Within vdW-DF-C09, carbon ditelluride in #64 (under 6 GPa) is found to have a mean atomic volume of 22.2 Å³ per atom.
Within rVV10, carbon diselenide in #64 is found to have a mean atomic volume of 27.8 Å³ per atom.
KTl2TaSe4 in I-42m was studied in r2SCAN, where its mean atomic volume equals 32.0 Å³ per atom.
Within r2SCAN, Ir$_{7}$In in #225 is found to have a mean atomic volume of 14.7 Å³ per atom.
MoReS4 in P-6m2 (at 1.5 GPa) was studied in rev-vdW-DF2, where its mean atomic volume equals 17.1 Å³ per atom.
Within HSE12, ZrCu4Cd in F-43m is found to have a mean atomic volume of 14.6 Å³ per atom.
Within PET-OMAD-S+D3(BJ) (machine-learned potential), In$_{2}$AlTeSe$_{2}$ in #8 (-3% equibiaxial strain in (001)) is found to have a mean atomic volume of 26.6 Å³ per atom.
Sr$_{3}$Cu$_{2}$Sn$_{2}$ in #71 was studied in PBEsol, where its mean atomic volume equals 28.8 Å³ per atom.
Within r2SCAN, half-Heusler HfIrSb in F-43m is found to have a mean atomic volume of 20.8 Å³ per atom.
Within r2SCAN, ruthenium tetraphosphide in #20 is found to have a mean atomic volume of 15.5 Å³ per atom. As measured, RuP4 (P-1) has a volume of 15.44 Å³/atom (diffraction).
Within optB86b-vdW, MoFeIr$_{2}$ in #123 (uniaxial strain ∥ [001]: -2.4%) is found to have a mean atomic volume of 13.4 Å³ per atom.
Within MS-B86bl, TaMo2 in Fd-3m is found to have a mean atomic volume of 16.9 Å³ per atom.
Within HSE06, Cr2WCo5 in Cmmm (remark: doubtful: the cell isn't fully relaxed) is found to have a mean atomic volume of 13.0 Å³ per atom.
BaAuP in #187 (uniaxial strain ∥ [0001]: +1.5%) was studied in LDA, where its mean atomic volume equals 24.6 Å³ per atom.
Within PBEsol, Ta$_{4}$Mo$_{3}$ in #139 (uniaxial strain ∥ [100]: +2%) is found to have a mean atomic volume of 16.6 Å³ per atom.
Au$_{3}$Cu in #139 was studied in vdW-DF, where its mean atomic volume equals 17.9 Å³ per atom. Experiment gives Au3Cu (Pm-3m) a volume of 17.07 Å³/atom (diffraction).